formula; space group; case; method; result; expt.
Eu1 Hg1; Pm-3m; Vac_Eu^×, supercell size: 32 atoms; r2SCAN; "spin polarisation in the vicinity of the Fermi level 68.84 %; net spin magnetic moment per cell 107.6 μ_B; largest local magnetic moment (spin contribution) 6.959 μ_B"; -
Co4 Hf3 Sc4 Zr3; P-1; -; PET-OMat-S (machine-learned potential); volume per atom 19 Å3/atom; -
Hf1 S4 V1; P-3m1; Bi_Hf, 1 of 6 replaced; HSE06+D3(BJ); "N(E) within ~0.4 eV of EF 0.110 states/eV per atom; spin polarisation in the vicinity of the Fermi level 33.49 %; net spin magnetic moment per cell 5.92 μ_B; largest local magnetic moment (spin contribution) 1.189 μ_B"; -
orthorhombic strontium tin oxide; Pnma; -; HSE06; "calculated largest eigenvalue gap in the neighborhood of the Fermi level 3.597 eV; calculated HOMO-LUMO energy gap ΔEHL 3.597 eV"; band gap 3.88 eV (powder, optical absorption edge)
Cd1 In4 Mg1 O8; C2/m; Vac_In^× (4-fold site), pure-element reservoirs, 28-atom supercell; r2SCAN; formation energy E_f 8.4 eV; -
NbPt2; I4/mmm; (110) surface, 11.9 Å film; PBEsol; work function φ 4.9 eV; -
Nb4 W5; I4/mmm; (100)-oriented surface, 4.8 Å thick layer; r2SCAN; calculated Eg 0.0 eV; -
Cu1 Ga1 Zr1; Pnma; (010)-oriented surface, 6.2 Å thick layer; HSE06; work function φ 4.4 eV; -